Calculated properties

Sr2Pt2Ge (space group C2/c) by r²SCAN => bulk elastic modulus 74 GPa
MnSc2Se2S2 (space group Imma) by r²SCAN => computed bandgap energy 1.36 eV
CeTe (space group Fm-3m) by r²SCAN => density 6.64 g/cm^3, formation energy ΔE_cp relative to the most competing phases -92 meV per atom, atomization energy per atom 4.84 eV per atom
ZnCr2F12 (space group P-1) by r2SCAN+rVV10 => density 3.76 g/cm^3, formation energy ΔE_cp relative to the most competing phases -3 meV per atom, atomization energy per atom 3.77 eV per atom
Ag3FeV2O8 (space group C2/c), (001) surface, against: water by r2SCAN+U => semi-local DFT ionization potential (IP) 5.83 eV, semilocal EA 4.04 eV
Li3Ho5S8 (space group R-3m) by r²SCAN (remark: 4f moments left out) => net magnetic moment μ 0.00 Bohr magnetons per atom
fresnoite-type Ba2VSi2O8 by r2SCAN+U (remark: the magnetic order is undecided) => maximum on-site magnetic moment 0.72 μ_B, saturation magnetization 0.00 T, energy of the lowest non-ferromagnetic order relative to the ferromagnetic state 0.0 meV per magnetic atom
TiO(SO4)·H2O (space group P2_12_12_1), (101) surface by r2SCAN+rVV10 => γ_surf 0.58 J/m^2
lithium niobate-type MgTiO3 by r²SCAN => computed bandgap energy 3.89 eV [experiment: MgTiO3 (geikielite, R-3): band gap = 3.7 eV]
wurtzite-derived Zn2PN3 by r2SCAN+rVV10 => G-modulus 104 GPa, Young's modulus of elasticity 266 GPa
Ni(N2H5)2(SO4)2 (space group P-1) by the RPA on the spins' coupling (on r2SCAN+U's orbitals) (remark: too small to rank the orders) => E_AFM − E_FM (RPA) -1 meV per magnetic atom
RbGe3As3 (space group Pnma) by HSE06 => computed E_g^dir 1.34 eV
Pt2Bi3Sb (space group P2_1) by optB86b-vdW => ΔE_f -0.27 eV per atom
Zr6Nb2O17 (space group C2) by HSE06 => computed E_g^dir 4.55 eV
Ba3As14 (space group P2_1/c) by r²SCAN => G-modulus 12 GPa, Young's modulus of elasticity 29 GPa
CaRh2O4 (space group Pnma), (201) surface by r2SCAN+rVV10 => γ_surf 2.15 J/m^2
K2In7 (space group P-3m1), (10-10) surface by r²SCAN => workfunction 3.01 eV
Sr2Nb5O9 (space group P4/mmm) by r²SCAN => net magnetic moment μ 0.00 Bohr magnetons per atom
NaAsTe2 (space group C2/c) by r2SCAN+rVV10 => relative mass loss Δm/m_0 for the first Te removal step 54.2 %
B2 ScPt (space group Pm-3m) by revTPSS => density 11.42 g/cm^3, electronic DOS g(E_F) 0.61 per eV per atom
BaHgS2 (space group Pmc2_1) by r2SCAN+rVV10 => bulk elastic modulus 42 GPa
CaNi2As2 (space group I4/mmm) by r²SCAN => mean atomic volume 16.3 Å³/atom
KAuF4 (space group I4/mcm) by r²SCAN => net magnetic moment μ 0.00 Bohr magnetons per atom
AlSi2P (space group I-42d), (001) surface by r²SCAN => γ_surf 1.06 J/m^2
Ba3Fe2Ga2Al2O12 (space group P2_1) by r2SCAN+U => density 4.59 g/cm^3, formation energy ΔE_cp relative to the most competing phases 32 meV per atom
MnAl5 (space group R-3c), (11-23) surface by r²SCAN => γ_surf 1.09 J/m^2
pyrite-type NiAs2 (space group Pa-3) by r²SCAN => computed bandgap energy 0.00 eV [experiment: NiAs2 (β, rammelsbergite, marcasite type, Pnnm): band gap = 0.05 eV (ceramic, approximate thermal gap from 400-500 K data, sintered sample, resistivity versus temperature)]
LaSb5O9 (space group Cm) by r2SCAN+rVV10 => mean atomic volume 16.1 Å³/atom
NiAs-type ScTe (space group P6_3/mmc) by PBEsol => G-modulus 38 GPa, Young's modulus of elasticity 96 GPa
orthorhombic MgGeN2, (110) surface by r2SCAN+rVV10 (remark: may be polar) => γ_surf 2.28 J/m^2
chalcopyrite CdSnAs2, (211) surface by r²SCAN => γ_surf 0.60 J/m^2
LaBO3 (space group Pnma) by r²SCAN => mean atomic volume 12.4 Å³/atom [experiment: volume = 12.52 Å³/atom (diffraction)]